{"formula": "ScAlCO", "sg": "R-3m, no. 166", "xc": "mBJ", "theoretical smallest direct gap [eV]": 1.680}
{"formula": "InAl4N5", "sg": "I-4", "xc": "r²SCAN0", "theoretical smallest direct gap [eV]": 5.197, "measured": "Al0.8In0.2N (alloy, P63mc): band gap 4.24 eV (film, along c, 300 K, spectroscopic ellipsometry)"}
{"formula": "Ca2NI", "sg": "P63/mmc", "case": "at 0.5 GPa", "xc": "HISS", "theoretical smallest direct gap [eV]": 4.051}
{"formula": "thallium(I) orthoborate", "sg": "P6_3/m, no. 176", "xc": "HISS", "theoretical smallest direct gap [eV]": 2.505}
{"formula": "hafnium zirconium titanium oxide HfZr2TiO8", "sg": "P-42m, no. 111", "case": "(100) plane strained biaxially by -0.5%", "xc": "hybrid DFT (HSE06)", "theoretical smallest direct gap [eV]": 5.145}
{"formula": "Be2AsP7", "sg": "P1, no. 1", "xc": "hybrid DFT (HSE06)", "theoretical smallest direct gap [eV]": 0.722}
{"formula": "Al4P2AsSb", "sg": "Amm2, no. 38", "case": "(001) plane strained biaxially by -0.75%", "xc": "DFT-PBEsol", "theoretical smallest direct gap [eV]": 0.504}
{"formula": "Ga3AlPAs3", "sg": "Amm2, no. 38", "case": "(001) plane strained biaxially by -0.75%", "xc": "hybrid DFT (HSE06)", "theoretical smallest direct gap [eV]": 1.764, "energy relative to the unstrained cell [meV/atom]": 1.024, "mean in-plane stress, positive in tension [GPa]": -0.991}